DFT results

At the DFT-PBEsol level, neutral V_{Ti} (next to 1 F and 5 O) in Pb2Ti4O9F2 [C2/m] (34-atom supercell) shows a computed largest eigenvalue gap in the neighborhood of the Fermi level of 1.297 eV and a computed HOMO-LUMO energy gap ΔE_HL of 0.000 eV. In experiments on undoped Pb2Ti4O9F2 (C2/m), the band gap is 3.0 eV (powder, UV-visible diffuse reflectance). At the HSEsol level, Mg16O4AsS11 [Cm] shows a computed largest eigenvalue gap in the neighborhood of the Fermi level of 1.438 eV, a computed HOMO-LUMO energy gap ΔE_HL of 1.438 eV and a highest spin magnetic moment among all atomic sites of 0.472 Bohr magnetons. According to DFT-HSE06, copper titanate (CuTiO3) [P-1] has a computed largest eigenvalue gap in the neighborhood of the Fermi level of 3.447 eV, a computed HOMO-LUMO energy gap ΔE_HL of 3.447 eV and a highest spin magnetic moment among all atomic sites of 0.757 Bohr magnetons. At the GW (G₀W₀@r2SCAN) level, Re_{Pt} in 1T-platinum(IV) sulfide [P-3m1] (1 out of 9) shows a computed largest eigenvalue gap in the neighborhood of the Fermi level of 0.973 eV and a computed HOMO-LUMO energy gap ΔE_HL of 0.973 eV. Experimentally, undoped PtS2 (P-3m1) has a band gap of 0.95 eV.